| Compound | Symmetry | Case | Functional | Remark | Calculated energy gap [eV] | experimental value |
|---|---|---|---|---|---|---|
| diindium pentatelluride (In₂Te₅) | I4/m | -1.5% (001) biaxial strain | HSE | - | 1.57 | - |
| matlockite-type BaFCl | - | shear strain of +2.4% between the [001] and [110] directions | vdW-DF-cx | - | 5.81 | - |
| beta-MgCl2 | P-3m1 | - | HSE06+D3(BJ) | - | 7.01 | MgCl2 (R-3m): band gap 9.2 eV |
| Rb₂K₂BeAsP | R3m | - | r²SCAN+D4 | - | 1.25 | - |
| MoNiAl₂ | Fm3̄m | +3% (001) biaxial strain | r²SCAN | - | 0.00 | - |
| SnSi₂C | R3m | - | HSE | - | 0.35 | - |
| PbHgSe₂ | P3m1 | - | r²SCAN+D3(BJ) | - | 0.53 | - |
| KSbTe₂ | R3̄m | - | PBEsol+D3 | - | 0.69 | - |
| M'-YTaO4 | P2/c | -2% biaxial strain in the (100) plane | HSE | - | 5.66 | YTaO4 (P2/c): optical gap 5.1 eV (at an unstated temperature, from absorption and luminescence, on a powder) |
| mercuric cyanamide (HgCN₂) | P2₁/c | +2.4% axial strain along [001] at fixed cross-section | DFT-LDA | - | 1.93 | - |
| K3Ag3P2 | R-3m | - | vdW-DF3-opt2 | - | 1.14 | - |
| Be₂Hg₄Se₅Te | P3m1 | - | HSE | - | 0.00 | - |
| YTiZr | P3m1 | on the lattice of YScZr | r²SCAN | - | 0.00 | - |
| Ga3AlP2As2 | P3m1 | +2.4% uniaxial strain along [1-100] | HSE | - | 1.60 | - |
| Ti₃TaSn₂ | P3̄m1 | - | GGA-PBEsol | - | 0.00 | - |
| ZrSi₂C₃ | Imm2 | constrained to the TiSi₂C₃ lattice | LAK | - | 0.77 | - |
| lead(IV) fluoride (PbF₄) | I4/mmm | - | optB86b-vdW | - | 1.93 | - |
| Sr₂AsCl | R3̄m | +2% (0001) biaxial strain | HSE | - | 2.07 | - |
| Ge₃Se₄O₂ | P1 | -1.2% (010) biaxial strain | evGW0@PBEsol | - | 2.54 | - |
| Ga₄AlBAs₆ | P3m1 | - | r²SCAN+SOC | - | 0.15 | - |
| AgGaSiSe₄ | I4̄ | - | RS-DDH | - | 2.61 | AgGaSiSe4 (orthorhombic): band gap 2.63 eV |
| RbCaCO₃F | P6̄m2 | - | vdW-DF3-opt2 | - | 4.15 | - |
| Na₂SnTeO₆ | R3 | +2% axial strain along [0001] at fixed cross-section | DD-RSH-CAM | - | 6.57 | - |
| CsRbSbF₅ | Amm2 | +1.6% (100) biaxial strain | HSE | - | 6.07 | - |
| calcium disulphide (CaS₂) | Immm | - | HSE | - | 1.28 | - |
| Ca₆S₅Se | C2/m | - | HISS | - | 3.80 | - |
| TiIn₃ | I4/mmm | - | r²SCAN | - | 0.00 | - |
| Ca₂LaTaO₆ | C2/m | - | HSE | - | 4.92 | - |
| Ba₂ZnGe | Fm3̄m | constrained to the Ba₂ZnSn lattice | HSE12+SOC | doubtful | 0.26 | - |
| K₂TlVSe₄ | I4̄2m | under 1 GPa | RS-DDH | - | 2.35 | - |
| Sr6SSe3Te2 | C2/m | - | evGW0@r²SCAN | - | 3.30 | - |
| orthorhombic CsPbBr3 | Pnma | - | r²SCANh+SOC | - | 3.30 | - |